Simulation summary

tetragonal BaCr2As2 (I4/mmm) by r2SCAN => maximum magnetic moment on an individual atom 3.17 Bohr magnetons, magnetization 0.00 T, abs(P(EF)) 0.00 %, min(E_non-FM) − EFM -134 meV per magnetic atom; vs measured: ordered moment = 1.88 μB (for Cr, at 2 K, by neutron diffraction, on a powder)
tetragonal Pt2CuHg2 (I4/mmm) by r2SCAN => calculated electronic band gap 0.00 eV
trigonal NiAs2O6 (P-31m) by r2SCAN+U => net spin moment 0.00 Bohr magnetons per atom
orthorhombic ZnSnSe2 (Pna2_1) by r2SCAN+rVV10 => net spin moment 0.00 Bohr magnetons per atom
CaGe2Bi2 (P-3) by r2SCAN => cell volume per atom 29.7 Å^3/atom
monoclinic Sc4B3Bi (Cm) by r2SCAN => cell volume per atom 16.8 Å^3/atom
orthorhombic Y4Co19Ir (Cmmm) by r2SCAN with spin-orbit coupling, self-consistent => K (self-consistent r2SCAN+SOC) 3.46 MJ/m³, self-consistent r2SCAN magnetic anisotropy energy per magnetic atom 0.382 meV
Mg2CrO3(OH)2 (Pbcm) by r2SCAN+rVV10 => cell volume per atom 9.1 Å^3/atom
cubic Fr2AgBiBr6 (Fm-3m) by HSEsol => calculated electronic band gap 2.00 eV
Nb2Mn3Be (P63/mmc), double counting: fixed, bands: pbesol, kelvin: 600 by PBEsol+DMFT at 600 K with a fixed double counting, paramagnetic => band gap of the paramagnetic state from DMFT 0.0 eV, mass enhancement m*/m from DFT+DMFT 1.88, Sommerfeld parameter γ per f.u. in dynamical mean-field theory (DMFT) 35.2 mJ/(mol K²), largest screened local moment along one axis from paramagnetic DMFT 0.83 Bohr magnetons, highest DMFT-calculated instantaneous local moment along the quantization axis 2.22 Bohr magnetons
orthorhombic NaCoMn2S4 (Pmn2_1) by r2SCAN => net spin moment 0.75 Bohr magnetons per atom
Ga3TiO6 (P-1) by r2SCAN+U+rVV10 => cell volume per atom 10.8 Å^3/atom
ilmenite-type manganese metagermanate (R-3) by r2SCAN+U => G 70 GPa, Young's modulus E 186 GPa
orthorhombic ditungsten carbide by r2SCAN => E_f -0.01 eV per atom; vs measured: W2C (hexagonal): formation enthalpy = -26.4 kJ/mol (298 K)
Fe2CoPd (Fm-3m) by r2SCAN => maximum magnetic moment on an individual atom 3.24 Bohr magnetons, magnetization 1.95 T, abs(P(EF)) 79 %, min(E_non-FM) − EFM 145 meV per magnetic atom
tetragonal TaFeAl2 (P4/nmm) by r2SCAN => net spin moment 0.00 Bohr magnetons per atom